Simulation summary

DSH gives alpha-PbO2-type tin dioxide (-1.5% biaxial strain in the (100) plane) a calculated Eg^dir of 4.149 eV and a median optical transition energy of 12.16 eV. In the lab, SnO2 (Pbcn) shows a band gap of 3.74 eV (film, optical transmission).
PBEsol gives V6Ga2C (space group P4/mmm) a lowest Γ-point phonon frequency excluding acoustic modes (imaginary reported as negative) of 173.9 cm-1.
rMS-RPBEl gives PtNiSi (space group P4/nmm, #129) a N(E) within ~0.2 eV of EF of 0.112 states/eV per atom.
HSE06 gives Au₃SiTe₄ (space group I4̄2m, #121) a calculated energy gap of 0.00 eV.
MGGAC gives carbon disulfide (CS₂) (space group P4₂/mnm, #136) (at 0.5 GPa) (remark: doubtful) a me* of 1.15 m₀.
rVV10 gives C₆H₁₆ClIN₂Zn (space group C2/c, #15) (at 2 GPa) (remark: without LO-TO splitting) a top zone-centre optical mode of 3097 cm-1.
PBEsol gives Ta₂Ru₅Co (space group P4/mmm, #123) (-3% biaxial strain in the (100) plane) a N(E) within ~0.2 eV of EF of 1.084 states/eV per atom, a total energy per atom referenced to zero strain of 31.71 meV/atom and a ⟨σ∥⟩ (tension positive) of -12.26 GPa.
LDA predicts that Ba₃PbS₄ (space group P4/mmm, #123) has a calculated Eg^dir of 1.464 eV.